Simulation summary

r2SCAN-L run on CuIr2Mg3 in C2/m, #12 finished: D(E) averaged from about 0.4 eV below to about 0.4 eV above EF = 0.286 states/eV per atom
DFT-PBEsol run on D019 InNi3, yttrium-for-indium substitution (YIn), 1 out of 6 finished: D(E) averaged from about 0.4 eV below to about 0.4 eV above EF = 1.143 states/eV per atom, total spin magnetic moment of the cell = 2.465 μ_B, maximum local spin moment = 0.164 μ_B
DFT-PBEsol run on SnPbMgS3 in P3m1, #156, germanium-for-tin substitution (GeSn), 1 out of 4 finished: substitution energy = 0.45 eV
DFT-HSE06 run on Al2SrAs2 in R-3m, #166, zinc-for-aluminum substitution (ZnAl), 1 out of 14 finished: theoretical max. energy gap near EF = 0.384 eV, theoretical ε(lowest unoccupied) − ε(highest occupied) = 0.000 eV
PET-OMat-S (machine-learned potential) run on In2Y6N in Fm-3m, #225 (remark: without LO-TO splitting) finished: highest optical phonon frequency at Γ = 378 cm-1
MS1 run on ordered MgS0.25Te0.75 in Pmn21, #31, arsenic-for-sulfur substitution (AsS), 1 out of 4 (remark: doubtful: it includes the strain energy of another functional's geometry) finished: substitution energy = 3.22 eV
DFT-HSE06 run on ZnBe2Se3(010) surface in Cc, #9, t_film = 16.9 Å finished: theoretical min. direct gap = 3.732 eV
Stillinger-Weber (force field) run on ZnHg2CdS4 in I-42m, #121 finished: compression modulus = 67 GPa
r2SCAN+D3(BJ)-ATM run on In4P2AsSb in I-4, #82, carbon-for-arsenic substitution (CAs), 1 out of 5 finished: substitution energy = 3.45 eV
DFT-PBEsol run on Zn3MgSeTe3 in R3m, #160, neutral antisite selenium on the tellurium sublattice (SeTe) (site 3 of 3), calculated in a cell of 32 atoms finished: theoretical max. energy gap near EF = 1.096 eV, theoretical ε(lowest unoccupied) − ε(highest occupied) = 1.096 eV
ωB97X run on Hg2Cd5Se7 in P1, #1 finished: theoretical max. energy gap near EF = 5.008 eV, theoretical ε(lowest unoccupied) − ε(highest occupied) = 5.008 eV
r2SCAN+rVV10 run on Ga3NiRh2Hf3(10-10) surface in P-62m, #189, t_film = 18.4 Å finished: surface energy = 2.49 J m⁻²
DFT-r2SCAN run on Zn6Mg2S2Te5I in P1, #1, small pair separation (remark: doubtful) finished: theoretical max. energy gap near EF = 1.299 eV
DFT-r2SCAN run on Al3Pd(100) surface in Pnma, #62, t_film = 6.7 Å finished: average nearest-neighbor distance = 2.498 angstrom, film thickness (nucleus to nucleus) = 5.736 angstrom, minimum atomic pair distance r_min = 2.479 angstrom
DFT-PBEsol run on Ni2Zr2Sb, (100) film, ~10 Å thick, indexed on the ordered crystal's axes, outermost Ni replaced by Cu finished: average nearest-neighbor distance = 2.558 angstrom, distance between the outermost atomic planes = 8.727 angstrom, nearest-neighbour distance from a substitution site to the rest of the slab = 2.437 angstrom
PBEsol+DMFT run on Sn3VS8 in R-3m, #166, neutral antisite sulfur on the tin sublattice (S_Sn), calculated in a cell of 24 atoms finished: largest long-lived d-shell local moment in the paramagnetic state = 1.962 μ_B, maximum equal-time d-shell moment = 2.344 μ_B
DFT-PBEsol run on SnGe2SiO8 in P2/m, #10 (remark: doubtful: the cell and its end members may not have kept one structure) finished: excess enthalpy over a mechanical mixture of P2/m Ge3SiO8 and P2/m Sn3SiO8 = 30.51 meV atom⁻¹
PET-OMat-S (machine-learned potential) run on RhNaS2 in P-3m1, #164 finished: shear modulus (VRH average) = 34.40 GPa, Hill-averaged Young's modulus = 88.26 GPa, elastic constant C11 = 143.4 GPa, elastic constant C12 = 50.99 GPa, elastic constant C13 = 37.44 GPa, elastic constant C33 = 90.90 GPa
optB88-vdW run on Sb3Te2Se2(110) surface in C2/m, #12, t_film = 12.2 Å (remark: doubtful: it includes the strain energy of another functional's geometry) finished: surface energy = 0.37 J m⁻²
BEEF-vdW run on 2H-TaSe2 in P63/mmc, #194 finished: D(E) averaged from about 0.4 eV below to about 0.4 eV above EF = 0.662 states/eV per atom
PET-MAD-S 1.6 (machine-learned potential) run on Zn2AgCuRb2S4 in C2/m, #12 finished: shear modulus (VRH average) = 9.29 GPa, Hill-averaged Young's modulus = 24.71 GPa, highest phonon frequency at q = 0 for the cell used in the calculation = 392.2 cm-1, excess enthalpy over a mechanical mixture of Cmme RbAgZnS2 and Cmme RbCuZnS2 = -1.545 meV atom⁻¹, isotropic Poisson ratio (VRH) = 0.330, speed of sound (longitudinal, polycrystalline) = 2.980 km/s
DFT-r2SCAN run on AlAg(001) surface in P21/m, #11, t_film = 19.9 Å finished: theoretical energy band gap = 0.00 eV
MACE-MPA-0 (machine-learned potential) run on rutile-type ZrO2 finished: cell volume per atom = 13.3 Å³ per atom; vs experimental value: ZrO2 (P21/c): volume 11.74 Å³/atom (diffraction)
mBEEF run on CdAg2SiS2Se2 in C2, #5, arsenic-for-selenium substitution (AsSe), 1 out of 8 (remark: doubtful: it includes the strain energy of another functional's geometry) finished: substitution energy = 1.43 eV